Simulation summary

PET-OMat-S (machine-learned potential) run on InAlAsSb [P2221], (110) surface, 8.8 Å film finished: surface energy σ = 0.43 J m⁻²
DFT (PBEsol) run on SnSiGe2 [P63mc] finished: calculated band-gap energy = 0.00 eV
PBE+D3(BJ) run on orthorhombic Hg3AuS2 [Pmma, No. 51] finished: ρ = 10.08 g/cm^3, mean NN distance = 2.524 angstrom, cell length a = 6.689 angstrom, lattice parameter b = 7.984 angstrom, unit cell dimension c = 5.325 angstrom, average distance d_avg from S to the 2 nearest atoms = 2.392 angstrom
r2SCAN meta-GGA run on B4PN3 [Pm-3m] (remark: doubtful: it includes the strain energy of another functional's geometry) finished: mixing enthalpy with respect to Fm-3m BP and Fm-3m BN = 586.6 meV per atom
HSE06@PBE run on ZnMg2Cl6, Se replacing Cl (Se(Cl)) (next to 1 Mg and 2 Zn) in a sheet, site fraction 1/18 finished: calculated widest band gap in the vicinity of the Fermi level = 3.461 eV, calculated energy of the lowest unoccupied state relative to the highest occupied state = 1.656 eV, total magnetic moment per cell = 1 Bohr magnetons, highest spin magnetic moment among all atomic sites = 0.333 Bohr magnetons
r2SCAN meta-GGA run on monoclinic Al2GaInSb4(010) [Cm, No. 8], slab thickness = 11.0 Å finished: ionization potential (IP) = 4.91 eV
DFT (PBE) run on MnSb, thin film exposing the (11-20) face, approximately 8 Å thick, with Ni on the outermost Mn sites finished: total magnetic moment per atom = 0.57 μB per atom
DFT (PBEsol) run on L10 PtNi finished: ρ = 16.40 g/cm^3, mean NN distance = 2.605 angstrom, average distance d_avg from Pt to the 12 nearest atoms = 2.631 angstrom, average distance d_avg from Ni to the 12 nearest atoms = 2.631 angstrom
DFT (PBEsol) run on orthorhombic Ta2AsP(100) [Imm2, No. 44], slab thickness = 5.0 Å finished: work function Φ = 4.74 eV
r2SCAN meta-GGA run on monoclinic Al2Ga2N2AsP [P2, No. 3], C replacing P (C(P)), site fraction 1/4 (remark: doubtful) finished: density of states within about 0.4 eV of the Fermi energy = 0.147 states/eV per atom
DFT (PBEsol) run on orthorhombic FeCo(100) [Cmmm, No. 65], slab thickness = 8.3 Å finished: work function Φ = 4.21 eV
PBE+D3(BJ) run on VPBr [P63mc], sheet, 1 layer finished: cleavage energy Ecl = 0.68 J m⁻²
HSE06 hybrid DFT run on HfTiO4 [I-4m2], V substituting for Ti, 1 in 5 finished: calculated energy of the lowest unoccupied state relative to the highest occupied state = 2.728 eV, total magnetic moment per cell = 1 Bohr magnetons, highest spin magnetic moment among all atomic sites = 0.784 Bohr magnetons
DFT (PBEsol) run on MoO3 [Pm-3m], neutral Cu interstitial, 32-atom cell, O-rich finished: formation energy = 0.35 eV
r2SCAN+rVV10 run on monoclinic In2SeS [Cm, No. 8], ultrathin sheet, number of layers: 2 (remark: doubtful) finished: ionization potential (IP) = 6.07 eV
r2SCAN+D3(BJ) run on monoclinic ZrSnGe2Si2N8 [Pm, No. 6], Al replacing Ge (Al(Ge)) (site 1 of 2), site fraction 1/6 (remark: doubtful: the moment doesn't fit the electron count, so bands are partly filled on this k-mesh) finished: total magnetic moment per cell = 0.884 Bohr magnetons, highest spin magnetic moment among all atomic sites = 0.185 Bohr magnetons
HSEsol run on 4H-Ge(0001), H-passivated thin film, t = 20.0 Å finished: calculated band-gap energy = 0.58 eV
HSE06@PBE run on SnGe2C3 [Imm2], (010) surface, 15.0 Å film, hydrogen-capped finished: calculated minimum direct band gap = 2.525 eV
PBE+D3(BJ) run on trigonal W3NbS4Se4 [P3m1, No. 156], neutral Nb antisite on the W site (Nb(W)) (site 2 of 3), 36-atom host supercell (remark: doubtful) finished: density of states within about 0.4 eV of the Fermi energy = 0.298 states/eV per atom
DFT (PBE) run on Bi3YLu2O9 [P31m] finished: conduction-band effective mass = 0.43 m0
DFT (PBE) run on β-Sn3N4 [P63/m], (0001) surface, 8.6 Å film (remark: doubtful: it includes the strain energy of another functional's geometry) finished: surface energy σ = 1.53 J m⁻²
DFT (PBE) run on rhombohedral ZnS(11-20) [R3m, No. 160], slab thickness = 5.8 Å finished: ionization potential (IP) = 6.16 eV [measured: ZnS (phase not stated): ionisation energy 7.5 eV]
WC run on trigonal Al3Ga3P5As [P3m1, No. 156], neutral P vacancy (V(P)) (site 5 of 5), 36-atom host supercell (remark: doubtful) finished: total magnetic moment per cell = 0.244 Bohr magnetons, highest spin magnetic moment among all atomic sites = 0.022 Bohr magnetons
HSE06 hybrid DFT run on monoclinic BiSbTe3 [C2/m, No. 12] finished: calculated minimum direct band gap = 0.276 eV
optB88-vdW run on monoclinic CoIrGeSi(100) [P21, No. 4], slab thickness = 18.4 Å (remark: doubtful: it includes the strain energy of another functional's geometry) finished: surface energy σ = 1.63 J m⁻²
PET-OMAD-S (machine-learned potential) run on rhombohedral InAlY2N4 [R3m, No. 160], neutral Y self-interstitial (Y(i)), 32-atom simulation cell, with respect to the elemental phases finished: formation energy = 3.13 eV
PBE+D3(BJ) run on zinc-blende GaP [F-43m] finished: V/N = 20.7 Å³/atom [measured: volume 20.24 Å³/atom (diffraction)]
DFT (PBEsol) run on MgTa2O6 [P42/mnm], (100) surface, 4.7 Å film finished: mean NN distance = 1.883 angstrom, separation of the film's two opposite outermost atomic planes = 4.401 angstrom, smallest interatomic separation = 1.816 angstrom
PET-MAD-S 1.6 (machine-learned potential) run on orthorhombic Pb2Cd2CuAu [F222, No. 22] finished: formation energy = 0.02 eV per atom
PBE+D3(BJ) run on monoclinic In6TeSe2S3 [Cm, No. 8], ultrathin sheet, layer number N = 1 finished: mean NN distance = 2.618 angstrom, thickness t measured between outermost atomic centres = 5.492 angstrom, cell length a = 6.920 angstrom
vdW-DF-cx run on tetragonal Ni2B [I4/mcm, No. 140] (remark: doubtful: it includes the strain energy of another functional's geometry) finished: formation energy = -0.33 eV per atom [measured: formation enthalpy -63.8 kJ/mol (tetragonal, 298 K)]
rev-vdW-DF2 run on tetragonal GaIn3P2As2 [P-4m2, No. 115], Ge replacing Ga (Ge(Ga)), site fraction 1/4 (remark: doubtful: it includes the strain energy of another functional's geometry) finished: substitutional energy = 1.02 eV